CrSiO4 (space group No. 65) was studied in MACE-MPA-0 (machine-learned potential), where its bulk elastic modulus equals 231 GPa.
Within PBE, Ba$_2$TiSnO$_6$ (space group #123) (-2% biaxial strain parallel to (001)) is found to have a V/N of 13.5 Å^3/atom.
ordered In$_{0.5}$Ga$_{0.5}$AlO$_3$ (space group #8) (-3% [100] uniaxial strain) was studied in HSE06@PBE, where its computed bandgap equals 4.37 eV.
Within PBE, In$_2$Ga$_3$AlAs$_6$ (space group #1) (+1.2% biaxial strain parallel to (001)) is found to have a computed min. direct gap of 0.221 eV.
Ti$_2$NbRu$_4$Al (space group #166) (-0.8% biaxial strain parallel to (11$\bar{2}$0)) was studied in PET-OMat-S (machine-learned potential), where its ΔE vs. the undeformed cell equals 2.249 meV per atom and its mean biaxial stress (tension positive) equals -3.132 GPa.
Within PBE0@PBE, AgGaSeS (space group #24) (-3% biaxial strain parallel to (001), zero out-of-plane strain) is found to have a computed min. direct gap of 2.715 eV. Experimentally, AgGaSeS (alloy, I-42d) has a band gap of 2.33 eV (nanostructure, UV-vis absorption edge extrapolation).
Li$_2$SeP (space group #166) (lattice fixed to that of Ag$_2$SeP) was studied in PBEsol, where its density of states within about 0.2 eV of the Fermi energy equals 0.735 states/eV per atom and its Fermi velocity averaged over the Fermi surface equals 4.257 10⁵ m/s.
Within PBE, TiAl (space group P-6m2) (+1% biaxial strain in the (0001) plane) is found to have a density of states within about 0.2 eV of the Fermi energy of 1.326 states/eV per atom, a Fermi velocity averaged over the Fermi surface of 2.875 10⁵ m/s, a ΔE vs. the undeformed cell of 1.738 meV per atom and a mean biaxial stress (tension positive) of 1.807 GPa.
Within r2SCAN+SOC, tin (Sn) (space group #225) (remark: doubtful: it includes the strain energy of another functional's geometry) is found to have a ΔE with respect to the β-tin structure of 119.3 meV per atom.
Within r2SCAN, Ag$_2$Cu$_2$Al (space group #71) (+1.2% biaxial strain parallel to (100)) is found to have a V/N of 14.6 Å^3/atom.
Within PET-OMat-S (machine-learned potential), TiTa$_2$IrCo$_8$ (space group #8) (+2% biaxial strain parallel to (001)) is found to have a ΔE vs. the undeformed cell of 13.38 meV per atom and a mean biaxial stress (tension positive) of 8.505 GPa.
Ti$_3$C$_2$Ge (space group #194) was studied in WC, where its density of states within about 0.4 eV of the Fermi energy equals 0.308 states/eV per atom.